We ran r²SCAN+rVV10 on the neutral point defect Al<sub>Ga</sub> (site 3 of 4) in Ga<sub>4</sub>Al<sub>4</sub>P<sub>7</sub>As (space group R3m, No. 160) (vs. pure elements, 48 atoms/cell) (remark: doubtful: it includes the strain energy of another functional's geometry) and found that its defect formation enthalpy ΔH<sub>f</sub> is -0.45 eV.

We ran MS-PBEl on HfZrPd<sub>12</sub>In<sub>2</sub> (space group I4/mmm, No. 139) and found that its computed E<sub>gap</sub> is 0.00 eV.

When HfZrCuSi<sub>4</sub> (space group Cmcm, No. 63) is calculated with MACE-MPA-0 (machine-learned potential), the K<sub>0</sub> is 147 GPa.

We ran EAM (force field) on the (110) face of Ti<sub>5</sub>Co<sub>4</sub>Cu (space group P4/mmm, No. 123) (8.3 Å thick layer) and found that its surface formation energy is 1.68 J m⁻².

We ran r2SCAN meta-GGA on the point defect Sn<sub>Ga</sub> (site 1 of 2) in Mg<sub>3</sub>Ga<sub>2</sub>Si<sub>3</sub>N<sub>8</sub> (space group P-4, No. 81) (1 of 4 replaced) and found that its ΔE<sub>sub</sub> is 3.53 eV.

When PbSbO<sub>2</sub>I (space group P2<sub>1</sub>/m, No. 11) is calculated with HSEsol, the computed E<sub>gap</sub> is 2.94 eV. Experimentally, PbSbO2I (alloy, I4/mmm) has a band gap of 2.48 eV (UV/Vis diffuse reflectance).

When LaIr<sub>2</sub>PdAl<sub>4</sub> (space group R-3m, No. 166) is calculated with r2SCAN meta-GGA, the DOS within ~0.2 eV of E<sub>F</sub> is 0.374 states/eV per atom.

We ran r²SCAN+SOC on the (100) face of rubidium lithium fluoride (RbLi2F3) (space group No. 71) (7.7 Å thick film) and found that its surface formation energy is 0.48 J m⁻².

When the (110) face of Pd<sub>4</sub>Cu (space group I4/mmm, No. 139) (7.7 Å thick layer) is calculated with r2SCAN meta-GGA, the mean nearest-neighbour distance is 2.634 Å, the geometric slab thickness excluding atomic radii is 5.787 Å and the shortest interatomic distance is 2.552 Å.

When the point defect Pb<sub>In</sub> in Ni<sub>3</sub>InSn<sub>2</sub> (space group P6/mmm, No. 191) (1 of 6 replaced) is calculated with r²SCAN+SOC, the DOS within ~0.4 eV of E<sub>F</sub> is 0.432 states/eV per atom.

We ran HISS+SOC on a 2D sheet of RhSbSe<sub>4</sub> (space group C2/m, No. 12) (3 layers thick) and found that its E<sub>vac</sub> − E<sub>CBM</sub> is 5.07 eV.

We ran r²SCAN+SOC on Ca substituting for Bi in La2BiO2 (space group I4/mmm) (1 in 5) and found that its DOS within ~0.4 eV of E<sub>F</sub> is 0.094 states/eV per atom.

When the (010) face of Li<sub>3</sub>SbNi<sub>2</sub>O<sub>6</sub> (space group C2/m, No. 12) (4.5 Å thick layer) is calculated with HISS, the magnetic moment is 0.33 μ_B/atom.

When ScPtAgIn (space group F-43m, No. 216) is calculated with r²SCAN+SOC (remark: doubtful: it includes the strain energy of another functional's geometry), the formation energy is -0.70 eV/atom.

We ran DFT-LDA on the (10-10) face of cobalt aluminum fluoride (CoAlF6) (space group No. 148) (7.2 Å thick film) and found that its magnetic moment is 0.50 μ_B/atom.

We ran BEEF-vdW on the neutral point defect V<sub>N</sub> (next to 2 In, 2 Sc and 2 Y) in YSc<sub>4</sub>In<sub>3</sub>N<sub>8</sub> (space group C2/m, No. 12) (vs. pure elements, 32 atoms/cell) (remark: doubtful: it includes the strain energy of another functional's geometry) and found that its defect formation enthalpy ΔH<sub>f</sub> is 2.23 eV.